crystal	space group	system	expt.	method	remark	result
Au4V	#12	-	-	r2SCAN+SOC	-	calculated energy gap 0.0 eV
ZnAsS3	#12	+1.5% equibiaxial strain in (001), other strain components zero	-	PET-MAD-S 1.6+D3(BJ) (machine-learned potential)	without LO-TO splitting	highest-frequency Γ mode without LO–TO splitting 414 1/cm
hcp titanium	-	-2% strain applied along the [0001] axis	unstrained Ti (P63/mmc): volume = 17.66 Å³/atom (diffraction)	HISS	-	cell volume per atom 17 Å3/atom
ScAgS2	C2	-	-	DFT (r2SCAN)	-	cell volume per atom 20 Å3/atom
TiAg	Pmma	+1.2% biaxial strain in the (010) plane	unstrained TiAg (P4/mmm): volume = 17.17 Å³/atom (diffraction)	HSE03	-	cell volume per atom 18 Å3/atom
zinc blende cadmium(II) selenide	#216	-3% strain applied along the [110] axis	unstrained CdSe (zincblende, F-43m): zone-centre TO phonon = 169 cm⁻¹ (300 K)	PBE0	without LO-TO splitting	highest-frequency Γ mode without LO–TO splitting 169 1/cm
Ca3W2N6	I4/mmm	-2.4% biaxial strain in the (001) plane	-	DFT (PBEsol)	without LO-TO splitting	highest-frequency Γ mode without LO–TO splitting 903 1/cm
Mn3MgSe2Te2	#156	pressurized to 8 GPa	-	DFT (PBEsol)	-	total magnetic moment per atom 1.1 μB/atom
CuNiRu2	#166	-	-	DFT (PBEsol)	-	compression modulus 263 GPa
Hg3As2Br2	#2	-	-	r2SCAN+D3(BJ)-ATM+SOC	-	cell volume per atom 30 Å3/atom
Ag2PtHf	#139	-	-	hybrid DFT (HSE06)	-	calculated energy gap 0.0 eV
ZrAuCu4	F-43m	-	-	hybrid DFT (HSE06)	-	heat of formation -0.3 eV/atom
AlCuCoTi	#25	-	-	EAM (force field)	doubtful: it relaxed to a cell whose proportions differ from the given one's by over 8%; without LO-TO splitting	highest-frequency Γ mode without LO–TO splitting 305 1/cm
Sn2Pb2Se2TeS	#8	-0.8% strain applied along the [010] axis	-	DFT (r2SCAN)	doubtful: the cells may differ in a second way, such as a distortion that only some of them made, so their differences needn't come from the stated change	softest optical mode frequency at q = 0 (negative if unstable) 21.40 1/cm
Ti2CN	#156	-	-	DFT (r2SCAN)	-	intrinsic resistivity at 300 K 22 μΩ·cm
NaAlSnTe2Se2	C2	-	-	DFT (LDA)	-	cell volume per atom 31 Å3/atom
Co2BaF6	#162	+1.6% strain applied along the [11-20] axis	-	MACE-MPA-0 (machine-learned potential)	without LO-TO splitting	highest-frequency Γ mode without LO–TO splitting 406 1/cm
lutetium(III) sulfide	#148	-	-	DFT (r2SCAN)	-	cell volume per atom 25 Å3/atom
Si2GeSn	#42	uniaxial ε_[001] = +1.5%, ε⊥ = 0	-	optB88-vdW	-	E_strain 1.847 meV atom⁻¹; σ (uniaxial, tension positive) 1.524 GPa
Be4SeTe3	#115	-	-	DFT (PBEsol)	-	orientationally averaged effective hole mass (harmonic average) 0.297 m0; Voigt–Reuss–Hill shear modulus 43.00 GPa; VRH Young's modulus 105.4 GPa; elastic stiffness coefficient c11 128.8 GPa; elastic stiffness coefficient c12 21.11 GPa
ZnCoSr2O2Se2	#156	-0.5% strain applied along the [11-20] axis	-	DFT (r2SCAN)	not the ground state	total magnetic moment per atom 0.4 μB/atom
Al3Rh4Ti	#139	-	-	rVV10	-	mean density of states in a window of roughly ±0.2 eV centred on EF 0.679 states/eV per atom
Al4In3P7	#160	cell parameters taken from In3Al4As7	-	mBEEF	-	calculated energy gap 1.7 eV
La2P	Pnnm	-	-	WC	-	mean density of states in a window of roughly ±0.2 eV centred on EF 1.166 states/eV per atom
ZrHf2S2Se4	#12	-	-	r2SCAN+D3(BJ)	-	softest optical mode frequency at q = 0 (negative if unstable) 55.55 1/cm
Y2Sc2Se3S	Pm	-3% biaxial strain in the (001) plane, other dimensions held	-	DFT (r2SCAN)	-	softest optical mode frequency at q = 0 (negative if unstable) 102.9 1/cm
SnSr3Se4	#65	-	-	TM	-	heat of formation -1.7 eV/atom
SbNS2Cl6	Immm	-	-	HSE06+D3	without LO-TO splitting	highest-frequency Γ mode without LO–TO splitting 1581 1/cm
InLuS2	#160	cell parameters taken from LuInSe2	-	DFT (r2SCAN)	-	mean nearest-neighbour distance 2.794 Å; avg. NN distance at the S site (3 neighbors) 2.740 Å
ZnSnS2	#166	-	-	hybrid DFT (HSE06)	-	cell volume per atom 20 Å3/atom
AlCuLa	#44	-	-	DFT (PBEsol)	-	cell volume per atom 21 Å3/atom
LiO2Cl	Cmcm	-	-	SevenNet-l3i5 (machine-learned potential)	without LO-TO splitting	highest-frequency Γ mode without LO–TO splitting 809 1/cm